First-principles data

1. MoOS [P4/nmm]: PET-OMat-S (machine-learned potential) volume 17.1 Å³ per atom
2. ZnGaAlSe4 [I-4]: DFT-PBEsol (remark: without LO-TO splitting) top optical phonon 365 cm⁻¹
3. CdSnS$_{2}$ [P4/mmm]: LAK density of states within about 0.2 eV of the Fermi level 0.137 states/eV per atom
4. wurtzite CdS [P63mc], -1.6% biaxial strain in the (0001) plane: DFT-PBE (remark: doubtful) static permittivity 9.8 [experiment: unstrained CdS (hexagonal, P63mc): static permittivity = 8.9 (single crystal)]
5. GaAl$_{2}$N$_{3}$ [C222]: DFT (LDA) hole mass (harmonic mean over directions) 0.614 m_e
6. Cr$_{4}$TiCN$_{4}$ [P3m1]: SevenNet-l3i5 (machine-learned potential) bulk modulus 340 GPa
7. Mn$_{4}$O$_{3}$S$_{3}$ [R32], biaxially strained by +1.5% in the (0001) plane: DFT-PBE largest spin moment on one atom 3.955 μB, energy relative to the unstrained cell 2.589 meV/atom, mean in-plane stress, positive in tension 2.180 GPa
8. SnSSe, sheet, under an in-plane biaxial strain of -2%: CHGNet 0.3.0 (machine-learned potential) lowest optical phonon at the zone centre (negative if imaginary) 101.7 cm⁻¹
9. PbHfS3 [Pnma]: DFT-PBE volume 25.0 Å³ per atom [experiment: volume = 23.40 Å³/atom (diffraction)]
10. Co$_{3}$Au$_{3}$Sn$_{2}$ [Amm2]: r2SCAN+rVV10 (remark: doubtful: it includes the strain energy of another functional's geometry) energy of formation 0.19 eV per atom
11. LuInGa$_{2}$O$_{6}$ [R3]: DFT-PBEsol volume 11.3 Å³ per atom
12. low quartz (silicon(IV) oxide), -1.5% (0001) biaxial strain, out-of-plane dimension fixed: DFT-HSE06 theoretical band gap 7.52 eV [experiment: unstrained SiO2 (quartz, P3121): band gap = 9.0 eV (approximate)]
13. FeCo2 [C2/m], +3% biaxial strain in the (001) plane: DFT-PBEsol density of states within about 0.2 eV of the Fermi level 1.095 states/eV per atom, spin polarisation near the Fermi level -66.14 %, largest spin moment on one atom 2.495 μB, energy relative to the unstrained cell 14.36 meV/atom, mean in-plane stress, positive in tension 6.156 GPa
14. Cu$_{7}$Ni [Fm$\bar{3}$m], biaxially strained by -0.8% in the (001) plane: EAM (force field) energy relative to the unstrained cell 0.673 meV/atom, mean in-plane stress, positive in tension -1.171 GPa
15. Co2Pt5IrSi8 [Cm]: DFT (LDA) theoretical band gap 0.00 eV
16. In$_{6}$Se$_{5}$S, sheet: HSE06@PBE theoretical band gap 2.46 eV
17. Ga$_{5}$PAs$_{3}$Sb [R3m]: PBE+D3 (remark: doubtful: it includes the strain energy of another functional's geometry) energy of formation -0.31 eV per atom
18. Ni$_{2}$SeTe [P$\bar{3}$m1], keeping the Cr$_{2}$SeTe lattice: DFT-PBE net moment 0.11 μB per atom
19. Pt3NiGeSi3 [Pm], at 16 GPa: optB88-vdW density of states within about 0.2 eV of the Fermi level 0.268 states/eV per atom
20. Cu2TeS4, sheet: DFT-PBEsol mean distance to the nearest neighbour 2.343 Å, height between the outermost atoms 2.379 Å, lattice constant a 5.843 Å
21. Ta$_{2}$NbAl$_{9}$ [Fmmm], uniaxial strain ∥ [001]: +0.8%: PET-OMat-S (machine-learned potential) energy relative to the unstrained cell 0.771 meV/atom, uniaxial stress, positive in tension 1.975 GPa
22. hexagonal-diamond Ge [P63/mmc], +2.4% uniaxial strain along [11-20]: AM05 volume 23.5 Å³ per atom [experiment: unstrained Ge (Fd-3m): volume = 22.64 Å³/atom (298 K, diffraction)]
23. HfFeGe [P$\bar{6}$2m], biaxially strained by -3% in the (10$\bar{1}$0) plane: DFT-PBEsol theoretical band gap 0.00 eV
24. TiTaMo$_{6}$ [P4/mmm], uniaxial strain ∥ [100]: +2%: DFT-PBE volume 16.1 Å³ per atom